Simulation summary

| formula | space group | case | experimental value | method | result |
|---|---|---|---|---|---|
| pyrite-type MgSe₂ | - | - | - | PBEsol | computed direct band gap 1.746 eV |
| InGa2Al2N5 | R3m | - | - | GW (G₀W₀@HSE06) | computed direct band gap 2.454 eV |
| Mg5S4Te | I-4m2 | - | - | HISS | computed direct band gap 3.228 eV; orientationally averaged effective hole mass (harmonic average) 0.580 m₀ |
| Cd1 O3 Sn1 | R3̄c | - | Cd1 O3 Sn1 (Pnma): optical gap 3.0 eV (at an unstated temperature) | DD-r2SCANH | computed direct band gap 3.414 eV |
| Al2 B1 N2 P1 | Imm2 | - | - | HSE06 | computed direct band gap 2.328 eV |
| Mg1 Te1 | R3̄m | uniaxial strain ∥ [112̄0]: -3%, transverse dimensions constant | unstrained Mg1 Te1 (zincblende, F-43m): band gap 3.4 eV (direct, low temperature) | HSE06+D3(BJ) | computed direct band gap 3.116 eV |
| B2AsSb | R3m | - | - | GW (G₀W₀@HSE06) | computed direct band gap 2.096 eV |
| ordered In₀.₂Al₀.₈N | Imm2 | - | In0.2Al0.8N (alloy, P63mc): band gap 4.44 eV (film, in the basal plane, 300 K, spectroscopic ellipsometry) | HSE06 | computed direct band gap 3.434 eV |